Computed values

Ga₂NP (P-3m1)
functional: r2SCAN
density of states within about 0.2 eV of the Fermi energy: 0.314 states/eV per atom
mean magnitude of the group velocity on the Fermi surface: 9.315 10⁵ m/s

CaNi2 (Fd-3m), on the lattice of CaPd2
functional: AM05
net magnetic moment μ: 0.15 μB/atom

PbZnSnSe₄ (I-4), uniaxial strain ε = +1% along [001]
functional: r2SCAN+rVV10
theoretical band gap: 0.86 eV

CoCu₃ (Pmm2)
functional: PBEsol
net magnetic moment μ: 0.36 μB/atom

NbO2Br (P4/mmm)
functional: PBE0@PBE
theoretical E_g (direct): 3.639 eV

Ni₄SiGe₃ (Pmn2₁), uniaxial strain ε = +3% along [001]
functional: PET-OMat-S (machine-learned potential)
volume per atom: 13.4 A^3/atom

CTiO₄ (F-43m)
functional: AM05
ν_VRH: 0.382
longitudinal wave speed c_L in a polycrystal: 9.406 km/s
polycrystalline transverse sound velocity: 4.106 km/s
Debye temperature Θ_D from the average sound velocity: 543.7 K

PbSiBiSb (R3m)
functional: LDA
softest optical mode frequency at q = 0 (negative if unstable): 22.69 cm⁻¹

MoReSe₄ (P-6m2)
functional: PBE+D3(BJ)
density of states within about 0.2 eV of the Fermi energy: 0.564 states/eV per atom

Cd₂SeTe (R3m), +1% equibiaxial strain in (0001)
functional: PBE
remark: without LO-TO splitting
highest optical phonon frequency at Γ: 162 cm⁻¹

Al₂NAs (P3m1), fixed Al₂NP cell
functional: PBE
theoretical band gap: 0.00 eV

Fe₅Co₃Mn₂ (P4/mmm)
functional: PET-OMat-S (machine-learned potential)
volume per atom: 11.3 A^3/atom

Cd₃SeTe₂ (Imm2)
functional: PBE0
theoretical E_g (direct): 2.124 eV

bismuth selenide (Pnma), -1% equibiaxial strain in (100)
functional: CHGNet 0.3.0+D3(BJ) (machine-learned potential)
volume per atom: 26.1 A^3/atom
experiment: unstrained Bi2Se3 (Pnma): volume = 28.11 Å³/atom (diffraction)

MnFe₂B₂O₆ (Pnnm)
functional: PBE+U
lattice constant a: 4.651 Å
b-axis length: 5.701 Å
unit-cell parameter c: 8.631 Å

SiGe₂N₄ (P2₁/m)
functional: PET-OMAD-S (machine-learned potential)
ΔH_f: -0.54 eV atom⁻¹

AuCrTe₂ (P-3m1)
functional: PBE
remark: not the ground state
density of states within about 0.2 eV of the Fermi energy: 0.354 states/eV per atom
mean magnitude of the group velocity on the Fermi surface: 5.222 10⁵ m/s
spin polarization near the Fermi level: 29.66 %
maximum local spin moment: 3.220 Bohr magnetons

thallium iodide (F-43m)
functional: r2SCAN+rVV10
volume per atom: 59.4 A^3/atom
experiment: TlI (Pm-3m): volume = 36.99 Å³/atom (diffraction)

YInAlN3 (P-3m1), P-3m1 order with 33% unlike pairs
functional: PET-OMAD-S (machine-learned potential)
volume per atom: 11.7 A^3/atom

Ag3Zn (Pm-3m)
functional: PBE
remark: doubtful
density of states within about 0.2 eV of the Fermi energy: 0.265 states/eV per atom

InGaAl2O6 (Cm)
functional: MACE-MPA-0 (machine-learned potential)
G_H: 44.73 GPa
Hill-averaged Young's modulus: 118.0 GPa
ν_VRH: 0.320
longitudinal wave speed c_L in a polycrystal: 5.923 km/s
polycrystalline transverse sound velocity: 3.051 km/s
Debye temperature Θ_D from the average sound velocity: 449.8 K

Ru₄HfTaSi₄ (P4/mmm)
functional: WC
theoretical band gap: 0.00 eV

Zr₄Ti₃N₇ (C2/m)
functional: PBEsol
ΔH_f: -1.91 eV atom⁻¹

Ga₅Sb₄As (R3m)
functional: PBEsol
lattice constant a: 4.264 Å
unit-cell parameter c: 52.16 Å
D_calc: 5.523 g/cc
average distance from each atom to its closest neighbor: 2.585 Å